First-principles data

compound, space group, system, method, result, experiment
cubic Zn11Mg2, "Pm-3, cubic", -, r²SCAN+rVV10, magnetic moment per atom 0.0 μ_B/atom, -
Nb4Pt, C2/m, -, DFT (r2SCAN), volume per atom 17 Å³/atom, -
Rb4MgCl6, R-3c, "gap: HSE06, wavelength: 589, thickness: 500", "r²SCAN+rVV10 with independent particles and HSE06's gap, where absorption reaches 1 per μm", threshold energy hν for an absorption coefficient of 1 per micron 6.29 eV, -
rutile manganous fluoride, "P42/mnm, tetragonal", -, DFT (r2SCAN), max. atomic moment 4.22 μB; saturation magnetization 0.00 T; energy of the lowest non-ferromagnetic order relative to the ferromagnetic state -32.2 meV per magnetic atom, "ordered moment 5.12 μB (for Mn, neutron powder diffraction)"
tetragonal AlCd2CuS4, "I-4, tetragonal", -, hybrid DFT (HSE06), volume per atom 22 Å³/atom, -
chalcopyrite zinc silicon diarsenide, "I-42d, tetragonal", -, r²SCAN+D4, shear modulus of elasticity 49 GPa; E-modulus 122 GPa, -
rhombohedral Ga8Cu3Ni2, "R-3m, rhombohedral", -, DFT (r2SCAN), theoretical density 7.61 g/cm³; signed distance to the hull of all other phases (positive above) 8 meV/atom; cohesive energy per atom 3.58 eV atom⁻¹; DOS at E_F 0.22 per eV per atom, -
tetragonal BeCu2SiTe4, "I-4, tetragonal", elements: metals, DFT (r2SCAN), energy cost of the most favourable interchange of two atoms of different species 0.36 eV, -